When rutile-type tungsten dioxide (+1.5% biaxial strain in the (001) plane) is calculated with DFT-LDA, the volume is 11 Å³ per atom. In experiments on unstrained WO2 (P21/c), the volume is 11.09 Å³/atom (diffraction).
We ran DFT (PBE) on Rb2PbO3 (space group Cmcm) (remark: doubtful) and found that its hole mass (harmonic mean over directions) is 2.390 m_e.
When WTeO3Se3 (space group Cmm2) (at 4 GPa) is calculated with DFT-LDA, the volume is 21 Å³ per atom.
When TiTa (space group Cmmm) (+1% biaxial strain in the (001) plane) is calculated with EAM (force field), the energy relative to the unstrained cell is 2.810 meV/atom and the mean in-plane stress, positive in tension is 2.471 GPa.
When Mg2CdZn3O6 (space group P3m1) is calculated with DFT (PBE) (remark: doubtful), the static dielectric constant is 22.
We ran TPSS on IrCoNiSi6 (space group I4mm) (at 12 GPa) and found that its volume is 13 Å³ per atom.
We ran GLLB-SC on PbGe2SiSe5 (space group Cm) (remark: doubtful) and found that its hole mass (harmonic mean over directions) is 0.416 m_e.
We ran PET-OMat-S (machine-learned potential) on ordered Hf0.5Ti0.5Si2 (space group Amm2) (+3% biaxial strain in the (001) plane, other dimensions held) and found that its energy relative to the unstrained cell is 27.79 meV/atom and its mean in-plane stress, positive in tension is 8.982 GPa.
When MgPd (space group Pm-3m) (on the lattice of MgAg) is calculated with DFT (PBE) (remark: doubtful), the mean Fermi velocity is 6.482 10⁵ m/s.
When antimony sulfoiodide (SbSI) (space group Pnma) (+4.5% shear strain between [010] and [100]) is calculated with PBE+D3(BJ), the computed smallest direct gap is 1.648 eV. In experiments on unstrained SbSI (paraelectric, Pnma), the smallest direct gap is 1.88 eV (along c, 298 K, E parallel to c, absorption edge).
We ran DFT-LDA on Cd2TiSiO6 (space group Fm-3m) (remark: doubtful: it includes the strain energy of another functional's geometry) and found that its formation energy is -2.4 eV per atom.
When PdPtGe2 (space group P4mm) is calculated with DFT (PBEsol), the volume is 16 Å³ per atom.
When δ-Pd2Al3 (space group P-3m1) is calculated with PW91, the volume is 16 Å³ per atom.
When Fe2Pt3Ni3 (space group P-4m2) is calculated with SCAN, the magnetic moment is 1.3 μB per atom.
We ran HSE06@PBE on 4H-SiC (space group P63mc) (+0.75% biaxial strain in the (0001) plane) and found that its computed smallest direct gap is 4.421 eV. Measurements on unstrained SiC (3C, F-43m) find a smallest direct gap of 6.0 eV (298 K).
When ZrWMo2Se2Te6 (space group Pm) (at 4 GPa) is calculated with rev-vdW-DF2, the volume is 23 Å³ per atom.
When wurtzite MgTe (space group P63mc) (-2.4% biaxial strain in the (0001) plane) is calculated with r²SCAN+D3(BJ), the energy relative to the unstrained cell is 8.437 meV/atom and the mean in-plane stress, positive in tension is -1.708 GPa.
We ran DFT (PBE) on ordered Hf0.25Zr0.75O2 (space group I-42m) (at 12 GPa) and found that its hole mass (harmonic mean over directions) is 1.060 m_e.
We ran PET-MAD-S 1.6 (machine-learned potential) on LiInPCl (space group P2/m) (at 3 GPa) and found that its volume is 19 Å³ per atom.
We ran Stillinger-Weber (force field) on Hg2Zn2SSe3 (space group Pm) and found that its shear modulus (Hill average) is 25.68 GPa, its Young's modulus (Hill average) is 68.14 GPa, its Poisson's ratio (Hill average) is 0.327, its longitudinal speed of sound in a polycrystal is 3.844 km/s, its transverse speed of sound in a polycrystal is 1.950 km/s and its elastic Debye temperature is 223.7 K.
We ran DFT (PBEsol) on Au4Pb2P3Sb (space group Cm) and found that its computed band gap is 0.0 eV.
When Cu2InGaO4 (space group P-3m1) is calculated with DFT-LDA, the formation energy is -1.4 eV per atom.
We ran vdW-DF-cx on Au3Bi3In2Sn (space group P3m1) and found that its computed band gap is 0.0 eV.
When a 2D form of chromium oxybromide (CrOBr) is calculated with DFT (PBEsol), the mean in-plane Young's modulus of the sheet is 129.7 N/m and the largest spin moment on one atom is 2.377 μB.